Calculations on tetragonal CrTlOF2 in #123 with DFT (r2SCAN) yield a largest atomic moment of 2.28 μB, a magnetisation of 0.00 T and a lead of parallel spins over the best other order of -107 meV per magnetic atom.
Calculations on cubic InRh6SmB2 in #225 with DFT (r2SCAN) (remark: 4f moments left out; the magnetic order is undecided) yield a largest atomic moment of 0.18 μB, a magnetisation of 0.08 T, a size of the spin polarisation at Fermi level of 1 % and a lead of parallel spins over the best other order of 1 meV per magnetic atom.
With DFT (r2SCAN), we obtain for monoclinic Ag2F5 in #12 a largest atomic moment of 0.34 μB, a magnetisation of 0.00 T and a lead of parallel spins over the best other order of -22 meV per magnetic atom.
Calculations on hexagonal GdSi2 in #191 with DFT (PBE) yield a largest atomic moment of 6.95 μB, a magnetisation of 0.00 T, a size of the spin polarisation at Fermi level of 0.0 % and a lead of parallel spins over the best other order of -50 meV per magnetic atom.
With DFT (r2SCAN), we obtain for La2Tc3O9 in P-3m1 a largest atomic moment of 1.48 μB, a magnetisation of 0.00 T and a lead of parallel spins over the best other order of -373 meV per magnetic atom.
With r2SCAN+U, we obtain for CrVO4 in C2 a largest atomic moment of 2.39 μB, a magnetisation of 0.00 T and a lead of parallel spins over the best other order of -10 meV per magnetic atom. In the lab, CrVO4 (Cmcm) shows an ordered moment of 2.1 μB (powder, for Cr, 4.2 K, low-resolution neutron diffraction).
Calculations on monoclinic Fe2OF3 in #12 with r2SCAN+U yield a largest atomic moment of 3.90 μB, a magnetisation of 0.00 T and a lead of parallel spins over the best other order of -68 meV per magnetic atom.
With DFT (r2SCAN), we obtain for hexagonal CuMn2PSe in #187 a largest atomic moment of 4.26 μB, a magnetisation of 0.00 T, a size of the spin polarisation at Fermi level of 0.0 % and a lead of parallel spins over the best other order of -178.8 meV per magnetic atom.